First-principles data

magnetite (triiron tetraoxide) (space group Fd-3m) by optB86b-vdW (remark: without LO-TO splitting) => highest-frequency Γ mode without LO–TO splitting 618 cm^-1; vs experiment: highest zone-centre phonon = 668 cm⁻¹ (inverse spinel, A1g Raman mode, Raman spectroscopy)
rock-salt KCl (space group Fm-3m) by r2SCAN+D3 (remark: without LO-TO splitting) => highest-frequency Γ mode without LO–TO splitting 154 cm^-1; vs experiment: highest zone-centre phonon = 145.4 cm⁻¹